{"formula": "Ba2CuScO4", "sg": "P4/mmm, no. 123", "xc": "DFT-r2SCAN", "calculated density [g/cm3]": 5.47, "ΔE vs. competing phases [meV/atom]": -41, "E_coh [eV atom⁻¹]": 5.72}
{"formula": "Cu8Ag", "sg": "Immm", "xc": "DFT-r2SCAN", "net magnetization [μB/atom]": 0.00}
{"formula": "Bi2O2(SO4)", "sg": "C2/c", "xc": "r2SCAN+rVV10", "compression modulus [GPa]": 110}
{"formula": "(10-12) MnCuGa surface", "sg": "P63/mmc, no. 194", "xc": "DFT-r2SCAN", "work function φ [eV]": 4.43}
{"formula": "ZrNF", "sg": "R-3m, no. 166", "xc": "DFT-r2SCAN", "net magnetization [μB/atom]": 0.00}
{"formula": "MnFe4Ga", "sg": "P-1, no. 2", "xc": "DFT-r2SCAN", "net magnetization [μB/atom]": 2.31}
{"formula": "(101) PrAsTe surface", "sg": "Pnma, no. 62", "xc": "DFT-r2SCAN", "remark": "4f levels left out", "E_vac − E_VBM [eV]": 4.20}
{"formula": "HfMnAl", "sg": "Amm2, no. 38", "xc": "PBEsol+DMFT at 600 K with a fixed double counting, paramagnetic", "Eg (DMFT, paramagnetic) [eV]": 0.0, "maximum root-mean-square z component of the instantaneous local moment in DMFT [Bohr magnetons]": 2.79, "local magnetic moment at long times in dynamical mean-field theory [Bohr magnetons]": 2.17}
{"formula": "(310) FePd4 surface", "sg": "I4/m, no. 87", "xc": "DFT-r2SCAN", "work function φ [eV]": 4.74}
{"formula": "Mn3Ga2Al", "sg": "Cmmm", "xc": "DFT-r2SCAN", "calculated density [g/cm3]": 6.54, "ΔE vs. competing phases [meV/atom]": 0, "E_coh [eV atom⁻¹]": 3.43, "density of states at the Fermi level [per eV per atom]": 0.34}
{"formula": "CuMn2(PO4)3", "sg": "P-1", "xc": "r2SCAN+U", "G [GPa]": 47, "elastic modulus (E) [GPa]": 119}
{"formula": "Co4Ga3Ge", "sg": "Im-3m, no. 229", "xc": "DFT-r2SCAN", "stabilization energy of the best altermagnetic state over the best non-altermagnetic state [meV per magnetic atom]": -60.1}
{"formula": "Mg2CdTeSe2", "sg": "Cmc21, no. 36", "xc": "the RPA on the volume (on r2SCAN's orbitals)", "V0 (RPA) [A^3/atom]": 28.88}
{"formula": "Rb2B12H12", "sg": "Fm-3, no. 202", "xc": "DFT-r2SCAN", "formation enthalpy [eV atom⁻¹]": -0.42}
{"formula": "Y12Co6Ag", "sg": "Im-3, no. 204", "xc": "PBEsol+DMFT at 600 K with a fixed double counting, paramagnetic", "Eg (DMFT, paramagnetic) [eV]": 0.0, "m*/m_DFT from DMFT": 1.11, "γ_DMFT per f.u. [mJ/(mol K²)]": 47.9, "maximum root-mean-square z component of the instantaneous local moment in DMFT [Bohr magnetons]": 1.42, "maximum persistent local moment μ_loc (one Cartesian component, paramagnetic DMFT) [Bohr magnetons]": 0.13}
{"formula": "B20 CrGe", "sg": "P213", "xc": "DFT-PBEsol", "net magnetization [μB/atom]": 0.36}
{"formula": "ZrAsTe", "sg": "Immm", "case": "(011) surface", "xc": "r2SCAN+rVV10", "surface energy γ [J/m²]": 0.54}
{"formula": "Sr3CaRhO6", "sg": "R-3c, no. 167", "xc": "DFT-HSE06", "calculated band-gap energy [eV]": 1.51}
{"formula": "ZnGaAsS", "sg": "R3m", "xc": "DFT-HSE06", "calculated band-gap energy [eV]": 1.98}
{"formula": "cubic perovskite SrFeO3", "xc": "r2SCAN, quasi-harmonic to first order", "mean linear thermal expansion coefficient at 300 K from r2SCAN [ppm/°C]": 15.8, "linear thermal expansivity α averaged from 300 K to 1000 K using the r2SCAN meta-GGA [ppm/°C]": 17.5, "r2SCAN-calculated mean Grüneisen constant at 300 K": 2.40, "αV BT (300 K, r²SCAN) [MPa/K]": 7.39}
{"formula": "TlBiS2", "sg": "R-3m, no. 166", "expt.": "volume = 26.59 Å³/atom (295 K, diffraction)", "xc": "DFT-r2SCAN", "atomic volume [A^3/atom]": 27.3}
{"formula": "Cs2S2", "sg": "Immm, no. 71", "expt.": "density = 3.83 g/cm³", "xc": "DFT-r2SCAN", "calculated density [g/cm3]": 3.18, "ΔE vs. competing phases [meV/atom]": -53, "E_coh [eV atom⁻¹]": 2.95}
{"formula": "Ce4Mn4O11", "sg": "Pm, no. 6", "xc": "r2SCAN+U", "remark": "not an altermagnet", "spin polarisation of the current along its most favourable direction [%]": 0.00, "largest altermagnetic band splitting [eV]": 0.00, "average AM spin splitting [eV]": 0.000}
{"formula": "Sr4Zn", "sg": "Cmcm", "xc": "DFT-r2SCAN", "atomic volume [A^3/atom]": 47.1}